Computed values

r²SCAN gives AgInTe2 (I-42m) ((110) biaxial strain, ε = -1%) (remark: without LO-TO splitting) a top optical phonon of 211 cm⁻¹. As measured, unstrained AgInTe2 (I-42d) has a highest zone-centre phonon of 168 cm⁻¹ (far-infrared reflectivity).
r²SCAN gives CInLuTi2 (P4/mmm) (remark: without LO-TO splitting) a top optical phonon of 599 cm⁻¹.